First-principles data

Compound, Symmetry, System, Method, Remark, Formation enthalpy [eV atom⁻¹], observed
InAlO3, #8, -, DFT (r2SCAN), doubtful: it includes the strain energy of another functional's geometry, -2.44, -
Ga6Te2Se3S, -, two-dimensional (2D) nanosheet, MACE-MPA-0 (machine-learned potential), -, -0.54, -
ordered In0.75Ga0.25Bi, #121, -, DFT (PBEsol), -, 0.01, -
Fe5Ni, #65, -, DFT (LDA), doubtful: it includes the strain energy of another functional's geometry, 0.08, -
In2GaSe3, Cm, "sheet, 1 layer", PBE+D3(BJ), -, -0.43, -
Hg2MgZn2S2Te3, Pm, -, DFT (PBEsol), -, -0.40, -
Al5PAs3Sb, R3m, -, PET-MAD-S 1.6+D3(BJ) (machine-learned potential), -, -0.51, -
L21 LuCu2In, -, -, DFT (PBE), -, -0.31, -
HfTaS2Te2, #10, -, PET-MAD-S 1.6 (machine-learned potential), doubtful: it includes the strain energy of another functional's geometry, -1.04, -
La2ScInO6, #14, -, MACE-MPA-0 (machine-learned potential), -, -3.19, -
Zr2N2O, #8, -, MACE-MPA-0+D3(BJ) (machine-learned potential), -, -2.17, -
α-GeSe, #62, -, rev-vdW-DF2, -, -0.25, "formation enthalpy = -50.3 kJ/mol, or -0.261 eV/atom (298.15 K, fluorine combustion calorimetry)"
SrCaGe, Pnma, -, AM05, doubtful: it includes the strain energy of another functional's geometry, -0.58, -
ordered In0.5Ga0.5AlO3, #8, -, DFT (PBEsol), -, -2.41, -
Li2TiO3, #71, -, MACE-MPA-0 (machine-learned potential), -, -2.75, "Li2TiO3 (C2/c): formation enthalpy = -1671 kJ/mol (298.15 K, National Bureau of Standards selected value)"
Zr4Co2FeNiIn2, #38, -, DFT (r2SCAN), doubtful: it includes the strain energy of another functional's geometry, -0.28, -
ZnGeO3, C2/m, -, DFT (PBEsol), -, -1.58, -
LiBiSeTe, #31, -, SCAN, doubtful: it includes the strain energy of another functional's geometry, -0.56, -
Ir9Ag2Cu, #6, -, SevenNet-l3i5 (machine-learned potential), -, 0.10, -
ZrPbPBr, #31, -, optB88-vdW, doubtful: it includes the strain energy of another functional's geometry, -0.81, -
CoIrGa6, #31, -, DFT (PBEsol), -, -0.34, -
Ga2AlAs3, #44, -, rSCAN, doubtful: it includes the strain energy of another functional's geometry, -0.51, -
Zn2AsBr, #160, -, SevenNet-0 (machine-learned potential), -, -0.40, -
ordered W0.75Mo0.25S1.5Se0.5, #8, -, DFT (LDA), doubtful: it includes the strain energy of another functional's geometry, -0.93, -
TaW3Si8, #65, -, DFT (PBEsol), -, -0.45, -
PtPd2NiSi2Ge2, Pm, -, LAK, doubtful: it includes the strain energy of another functional's geometry, -0.30, -
In3PSb2, #25, -, AM05, doubtful: it includes the strain energy of another functional's geometry, -0.10, -
SrInAs, #156, -, BLYP+D3, -, -0.99, -
B6As, #166, -, DFT (PBEsol), -, -0.17, -
chalcopyrite MgSiP2, #122, -, PET-OMat-S (machine-learned potential), -, -0.43, -
Ti4CN3, R-3m, -, PET-OMat-S (machine-learned potential), -, -1.57, -
VSn2S2Se4, #12, -, PET-OMat-S (machine-learned potential), doubtful: it includes the strain energy of another functional's geometry, -0.39, -